Computed values

| Crystal | Space group | System | Theory | Result | observed |
|---|---|---|---|---|---|
| MoScGe | Pnma | - | DFT (r2SCAN) | net magnetic moment 0.00 μB per atom | - |
| La5N4 | Immm | - | DFT (r2SCAN) | net magnetic moment 0.00 μB per atom | - |
| GaS | R-3m | - | HSE06+D3 | volume 20.9 Å³ per atom | GaS (P63/mmc): volume = 21.57 Å³/atom (diffraction) |
| Sc4Ir3Zn | I4/mmm | (102) surface | DFT (r2SCAN) | surface energy 1.75 J/m² | - |
| AuAg3La(10-2) | P21/m | - | DFT (r2SCAN) | surface energy 0.88 J/m² | - |
| Cd4TeS3 | R3m | - | DFT (r2SCAN) | volume 27.6 Å³ per atom | - |
| Sn3Y7C2 | I4/mmm | - | DFT (r2SCAN) | volume 25.0 Å³ per atom | - |
| CsBiTe2 | R-3m | - | hybrid DFT (HSE06) | calculated least direct gap 1.85 eV; calculated band gap with spin-orbit coupling 0.79 eV | - |
| Fe5Pd7 | C2/m | - | DFT (r2SCAN) | volume 14.0 Å³ per atom | - |
| BiLi2Na | P-3m1 | - | r2SCAN+rVV10 | calculated band gap 0.81 eV | - |
| In2CdGeN4(120) | Pmn21 | - | r2SCAN+rVV10 | surface energy 1.69 J/m² | - |
| Zn3PdSr4 | Pmm2 | - | DFT (r2SCAN) | net magnetic moment 0.00 μB per atom | - |
| ScSe3(10-1) | P21/m | - | r2SCAN+rVV10 | surface energy 0.28 J/m² | - |
| ZnCu2GeTe2S2 | C2 | - | hybrid DFT (HSE06) | calculated band gap 1.05 eV | - |
| Sr2IrSi | R3m | (0001) surface | the study of adsorption in HSE06 (starting from r2SCAN's structures) | adsorption energy of CO by HSE06 -0.644 eV | - |
| VNaCs2O4 | P21/m | - | DFT (r2SCAN) | formation energy -2.40 eV per atom | - |